Simulation summary

compound & symmetry & system & expt. & functional & remark & calculated energy gap [eV] \\
\hline
chalcopyrite AgGaS2 & I-42d & - & band gap 2.7 eV (300 K, thermal gap) & WC & - & 0.80 \\
Cd2AsPO6 & - & sheet & - & DFT-HSE06 & - & 2.86 \\
BiTaTe4 & Pmn21 & (100) surface, 3.9 Å film & - & DFT-PBEsol & - & 1.80 \\
(010) CoB$_4$ surface & Pnnm & t$_{film}$ = 10.6 Å & - & DFT-PBEsol & - & 0.00 \\
ordered In$_{0.5}$Ga$_{0.5}$S & - & freestanding sheet & - & GLLB-SC & - & 3.34 \\
alpha-MoO$_3$ & - & freestanding sheet, number of layers: 2 & bulk MoO3 (Pnma): optical gap 3.05 eV (direct edge, optical spectra) & r2SCAN+rVV10 & - & 1.97 \\
2H-GaS & - & freestanding sheet, number of layers: 1 & GaS (hexagonal layered, P63/mmc): optical gap 3.02 eV (few layers, film, 2 layers, UV-visible absorption spectroscopy) & GLLB-SC & - & 4.01 \\
(100) WGeSi surface & Cmcm & t$_{film}$ = 9.2 Å & - & WC & - & 0.00 \\
2H-WTe$_2$ & - & freestanding sheet, number of layers: 3 & WTe2 (1T' monolayer, Pmn21): band gap 0.06 eV (monolayer, film, ARPES) & rev-vdW-DF2 & - & 0.93 \\
(10-10) wurtzite AlN surface & - & t$_{film}$ = 13.5 Å & bulk AlN (2H, P63mc): band gap 6.2 eV (300 K) & DFT-PBE & - & 2.81 \\
NbMoWS$_6$ & P1 & - & - & PW91 & - & 0.00 \\
(001) rock-salt MgO surface & - & t$_{film}$ = 8.3 Å & bulk MgO (Fm-3m): band gap 7.6 eV & DFT-r2SCAN & - & 4.25 \\
ordered Hf$_{0.5}$Zr$_{0.5}$Se$_2$ & C2/m & freestanding sheet, number of layers: 1 & - & HSEsol & - & 1.00 \\
Janus SnSSe & P3m1 & freestanding sheet, number of layers: 2 & SnSSe (alloy, P-3m1): band gap 1.59 eV (nanostructure, diffuse reflectance) & optB88-vdW & - & 0.76 \\
MgZnGe$_2$O$_6$ & R3 & - & - & GW (G0W0@PBE) & - & 4.67 \\
BaSrHfTiO$_6$ & Pmm2 & - & - & PBEsol0 & - & 4.80 \\
RbAuO & I4/mmm & - & - & HSE06@PBE & - & 2.85 \\
SrGaAl & - & (11-20) film, about 11 Å thick, with Sn for the outermost Al & - & DFT-PBE & - & 0.00 \\
TiZrGeSi$_3$ & C222 & - & - & DFT-r2SCAN & - & 0.00 \\
Na$_2$SO$_4$-V & - & - & - & HSE06@PBE & - & 7.38 \\
ordered AlTe$_{0.5}$Se$_{0.5}$ & R3m & freestanding sheet, number of layers: 1 & - & HSE06@PBE & - & 2.20 \\
(110) PbGe surface & F-43m & t$_{film}$ = 9.1 Å & - & AM05 & - & 0.00 \\
(11-20) ordered ZnS$_{0.5}$Se$_{0.5}$ surface & P3m1 & t$_{film}$ = 5.9 Å & - & DFT-r2SCAN & - & 2.95 \\
(0001) LiAg$_2$ surface & P-3m1 & t$_{film}$ = 20.6 Å & - & WC+SOC & - & 0.00 \\
ordered In$_{0.5}$Ga$_{0.5}$Se & Cm & - & - & PBE+D3(BJ) & - & 0.47 \\
TiNbO$_4$ & I-4m2 & - & - & HSEsol & - & 0.00 \\
Nb2MoWSe8 & - & sheet & - & DFT-HSE06 & doubtful: the cells may differ in a second way, such as a distortion that only some of them made, so their differences needn't come from the stated change & 0.35 \\
(110) ordered Ge$_{0.25}$Si$_{0.75}$ surface & Cmcm & 19.0 Å slab, dangling bonds saturated with H & - & DFT-PBEsol & - & 0.62 \\
HfZrTi$_2$S$_8$ & P2 & - & - & HSEsol & - & 1.23 \\
(0001) rhombohedral Ni$_3$S$_2$ surface & - & t$_{film}$ = 7.0 Å & bulk Ni3S2 (R32): band gap 0 eV (a metal, no gap) & DFT-PBE & - & 0.00 \\
GeZnSnO4 & Imma & - & - & DFT-PBEsol & - & 0.52 \\
TaSnSe$_4$ & P2/m & freestanding sheet, number of layers: 3 & - & PBE+D3(BJ) & - & 0.00 \\